Calculated properties

LDA gives orthorhombic Li<sub>4</sub>C<sub>2</sub>PN<sub>3</sub> in Amm2, no. 38 (remark: doubtful: it includes the strain energy of another functional's geometry) a formation energy of -0.53 eV/atom.
PBE predicts that Al3P2As in Cm has a formation energy of -0.61 eV/atom.
PBEsol gives monoclinic Rb<sub>2</sub>N<sub>2</sub>O<sub>3</sub>Se<sub>2</sub>S in Pm, no. 6 a formation energy of -0.48 eV/atom.
AM05 gives orthorhombic ordered Hf<sub>0.5</sub>Zr<sub>0.5</sub>Al<sub>3</sub> in Cmcm, no. 63 a formation energy of -0.46 eV/atom.
PBE gives trigonal AuCu<sub>3</sub>Sn<sub>4</sub> in P-3m1, no. 164 a formation energy of -0.07 eV/atom.
PBE gives tetragonal InPb<sub>4</sub>Te<sub>5</sub> in I4/mmm, no. 139 (remark: doubtful: it includes the strain energy of another functional's geometry) a formation energy of -0.37 eV/atom.
In the lab, K2PtF6 (P-3m1) shows a formation enthalpy of -2055 kJ/mol (at 298 K, by solution calorimetry). PET-MAD-S 1.6 (machine-learned potential) gives trigonal K<sub>2</sub>PtF<sub>6</sub> (potassium hexafluoroplatinate) in P-3m1, no. 164 a formation energy of -2.41 eV/atom.
PBE predicts that rhombohedral ordered K<sub>0.5</sub>Na<sub>0.5</sub>F in R-3m, no. 166 (remark: doubtful: it includes the strain energy of another functional's geometry) has a formation energy of -2.66 eV/atom.
r2SCAN gives tetragonal MgCdGe<sub>2</sub>As<sub>4</sub> in I-4, no. 82 a formation energy of -0.26 eV/atom.
r²SCAN+D3(BJ) predicts that monoclinic W<sub>2</sub>Mo<sub>2</sub>Te<sub>3</sub>SSe<sub>4</sub> in Pm, no. 6 has a formation energy of -0.52 eV/atom.
PBE predicts that orthorhombic SrCaGe in Pnma, no. 62 has a formation energy of -0.60 eV/atom.
r2SCAN predicts that monoclinic LaYNb<sub>2</sub>O<sub>8</sub> in C2, no. 5 (remark: doubtful: it includes the strain energy of another functional's geometry) has a formation energy of -3.47 eV/atom.